Simulation summary

Formula; Space group; Theory; Result; observed
diamond-cubic Ge; -; Tersoff (force field); V/N 22.6 A^3/atom; volume = 22.63 Å³/atom (diffraction)
MoReS₂Se₂; P3m1, no. 156; PBE+D3(BJ); V/N 18.3 A^3/atom; -
ordered ZnSe₀.₅Te₀.₅; P3m1, no. 156; PET-OMAD-S (machine-learned potential); heat of formation -0.51 eV/atom; -
ZrSe₂; P2₁/c, no. 14; r²SCANh; calculated band gap 0.97 eV; ZrSe2 (1T, P-3m1): band gap = 1.1 eV